| Crystal | Symmetry | Case | Theory | Result | observed |
|---|---|---|---|---|---|
| CdSn2O3 | C2/m | -1.2% uniaxial strain along [010] | r2SCAN | average electron effective mass 0.42 m_e | - |
| K<sub>2</sub>NaMoF<sub>6</sub> | Fm-3m | - | rSCAN | largest local spin magnetic moment μ<sub>spin</sub> 2.568 μ_B | - |
| double perovskite Ba<sub>2</sub>NiMoO<sub>6</sub> | - | under an applied pressure of 4 GPa | SevenNet-0 (machine-learned potential) | atomic volume 13 Å³/atom | Ba2NiMoO6 (Fm-3m) at ambient pressure: volume 13.03 Å³/atom (diffraction) |
| GeSb<sub>2</sub>S<sub>4</sub> | I-4m2 | - | r2SCAN | crystallographic density D<sub>x</sub> 4.572 g/cm³; ⟨d<sub>NN</sub>⟩ 2.701 Å; unit-cell parameter a 5.461 Å; cell parameter along the c axis 10.82 Å; d<sub>avg</sub> (S site to first-shell neighbours) 2.722 Å | - |